r2SCAN meta-GGA gives O substituting for C (OC) in NbTaC2 in R-3m, rhombohedral (1 in 14) a DOS within ~0.4 eV of E_F of 0.336 states/eV per atom.
DFT (PBE) gives NiIr5Mg2B2 in P4/mbm, tetragonal a DOS within ~0.4 eV of E_F of 0.607 states/eV per atom.
revTPSS gives a neutral missing Ge atom (VGe) in Si3GeSn2 in P3m1, trigonal (24-atom cell) (remark: doubtful) a DOS within ~0.4 eV of E_F of 0.289 states/eV per atom.
r2SCAN meta-GGA gives cubic NbC a DOS within ~0.4 eV of E_F of 0.351 states/eV per atom, a G_H of 199.9 GPa, a Young's modulus (Voigt–Reuss–Hill average) of 494.2 GPa, a C11 of 631.0 GPa, a C12 of 152.3 GPa and a C44 of 177.3 GPa. In experiments on NbC (Fm-3m), the shear modulus is 198 GPa (room-temperature experiment of Brown et al. 1966), the Young's modulus is 488 GPa (room-temperature experiment of Brown et al. 1966), the C11 is 620 GPa (rock salt, single crystal), the C12 is 200 GPa (rock salt, single crystal) and the C44 is 150 GPa (rock salt, single crystal).
SCAN gives Cu substituting for Fe (CuFe) in FeLiP in P4/nmm, tetragonal (1 in 8) a DOS within ~0.4 eV of E_F of 0.362 states/eV per atom.
RPBE predicts that TaScB4 in Pmmm, orthorhombic has a DOS within ~0.4 eV of E_F of 0.117 states/eV per atom.
revPBE gives B substituting for C (BC) (next to 4 Hf, 1 Nb and 1 Ta) in NbTaHfC3 in I4mm, tetragonal (16.7% B) a DOS within ~0.4 eV of E_F of 0.319 states/eV per atom.
DFT (PBEsol) gives CSi2 in P-3m1 a DOS within ~0.4 eV of E_F of 0.227 states/eV per atom.
DFT (PBE) predicts that Ga substituting for Cu (GaCu) in ZnCuSe2 in R3m, rhombohedral (1 in 7) has a DOS within ~0.4 eV of E_F of 0.435 states/eV per atom.
DFT (PBEsol) gives HfTa2NbO8 in Imm2 a DOS within ~0.4 eV of E_F of 0.385 states/eV per atom.
DFT (PBE) gives ZrP2 in Pnma, orthorhombic a DOS within ~0.4 eV of E_F of 0.183 states/eV per atom.
DFT-LDA predicts that rock salt HfC in Fm-3m, cubic has a DOS within ~0.4 eV of E_F of 0.144 states/eV per atom.
DFT (PBEsol) predicts that neutral W on the Ir site (WIr) in Ir2WNbO8 in Cmmm, orthorhombic (24-atom cell) (remark: doubtful) has a DOS within ~0.4 eV of E_F of 0.372 states/eV per atom.
r2SCAN+D3(BJ) predicts that Cl substituting for Te (ClTe) in 1T-ZrTe2 in P-3m1, trigonal (1 in 18) has a DOS within ~0.4 eV of E_F of 0.264 states/eV per atom.
rev-vdW-DF2 gives Sb substituting for Zr in WZrSeTe3 in P3m1 (1 in 4) a DOS within ~0.4 eV of E_F of 0.388 states/eV per atom.
DFT-LDA predicts that Mo substituting for Ru in RuCuGa4 in Pmmm (1 in 4) has a DOS within ~0.4 eV of E_F of 0.414 states/eV per atom.
DFT (PBEsol) gives Ca substituting for Sr (CaSr) in PtSrGe3 in I4mm, tetragonal (11.1% Ca) a DOS within ~0.4 eV of E_F of 0.321 states/eV per atom.
DFT (PBE) gives CuAu3 in Cmmm, orthorhombic a DOS within ~0.4 eV of E_F of 0.284 states/eV per atom.
DFT (PBE) gives MnGa4 in R-3m a DOS within ~0.4 eV of E_F of 0.348 states/eV per atom and a largest local magnetic moment (spin contribution) of 1.260 Bohr magnetons. Experiment gives MnGa4 (cubic PtHg4 type, Im-3m) an ordered moment of 0.8 μB (for Mn, 1.5 K, neutron powder diffraction).
PBE+D3(BJ) gives P substituting for Ge (PGe) (next to 4 Ge) in SnGe2 in P-3m1, trigonal (1 in 16) a DOS within ~0.4 eV of E_F of 0.141 states/eV per atom.
rev-vdW-DF2 gives WNbSe4 in P-3m1, trigonal a DOS within ~0.4 eV of E_F of 0.411 states/eV per atom.
PBE+D3(BJ) gives C substituting for N (CN) (site 3 of 3) in Ga4In2N3As3 in P3m1, trigonal (16.7% C) a DOS within ~0.4 eV of E_F of 0.161 states/eV per atom.
DFT (PBEsol) predicts that LiAc4HgGe2 in R-3m has a DOS within ~0.4 eV of E_F of 0.847 states/eV per atom.
DFT-LDA predicts that Bi substituting for Pt (BiPt) in a sheet of PtSe2 (8.33% Bi) has a DOS within ~0.4 eV of E_F of 0.094 states/eV per atom.